DFT results

hybrid DFT (HSE06) run on In5Ga2P5As2 [R3m], under 3 GPa finished: lattice constant a = 4.072 Å, lattice constant c = 70.07 Å, density = 5.043 g/cm³, mean distance to the nearest neighbour = 2.456 Å, shortest distance from P to its first shell of neighbours = 2.338 Å, longest distance from P to its first shell of neighbours = 2.529 Å
revTPSS run on NbFeP [F-43m], same cell size and shape as NbFeAs finished: net moment = 0.00 μB/atom
r2SCANh run on RbAuSeTe2 [C2/c] finished: volume = 35.9 Å³/atom
AM05 run on Sc3C [R-3c] (remark: doubtful: it includes the strain energy of another functional's geometry) finished: energy of formation = -0.25 eV/atom
DFT (r2SCAN) run on CaNi4O8 [R-3m], (0001) in-plane biaxial strain of +1.5%, no out-of-plane cell relaxation finished: mean distance to the nearest neighbour = 1.933 Å, shortest distance from Ca to its first shell of neighbours = 2.385 Å, longest distance from Ca to its first shell of neighbours = 2.385 Å
DFT (r2SCAN) run on chalcopyrite CuGaSe2 [I-42d], -0.5% biaxial strain in the (100) plane (remark: without LO-TO splitting) finished: top optical phonon = 246 cm-1; vs measured: unstrained CuGaSe2 (I-42d): highest zone-centre phonon 257 cm⁻¹ (polarised infrared reflectivity)
DFT (r2SCAN) run on Ag3Zn [P63/mmc] finished: volume = 16.5 Å³/atom
CHGNet 0.3.0 (machine-learned potential) run on K2CoF2Br2 [C2/m], +1% equibiaxial strain in (001) finished: volume = 23.7 Å³/atom
DFT (PBEsol) run on ZrRhNiCu [Pmmm] finished: volume = 13.8 Å³/atom
DFT (PBEsol) run on Mg2LaTaO6 [P21/c] finished: shear modulus (Hill average) = 71.29 GPa, Young's modulus (Hill average) = 184.7 GPa, Poisson's ratio (Hill average) = 0.296, longitudinal speed of sound in a polycrystal = 6.250 km/s, transverse speed of sound in a polycrystal = 3.366 km/s
DFT (PBEsol) run on RbCdYF6 [P312], same cell size and shape as RbCdBiF6 finished: computed band gap = 5.05 eV
hybrid DFT (HSE06) run on CeFeGe3 [I4mm], +1% axial strain in the [001] direction finished: density of states within about 0.2 eV of the Fermi level = 0.371 states/eV per atom, energy relative to the unstrained cell = 0.912 meV/atom, uniaxial stress, positive in tension = 1.602 GPa
DFT (r2SCAN) run on K2ThSnSe4 [P2/m] finished: energy of formation = -1.49 eV/atom
DFT (r2SCAN) run on Y3Au2In [P4/mmm], +2% equibiaxial strain in (100) finished: density of states within about 0.2 eV of the Fermi level = 0.589 states/eV per atom, energy relative to the unstrained cell = 6.269 meV/atom, mean in-plane stress, positive in tension = 2.123 GPa
DFT (r2SCAN) run on TiRuIr6 [P4/mmm] finished: energy of formation = -0.37 eV/atom
DFT (PBEsol) run on cesium hexachloroantimonate [R-3], -2.4% equibiaxial strain in (0001) finished: volume = 29.0 Å³/atom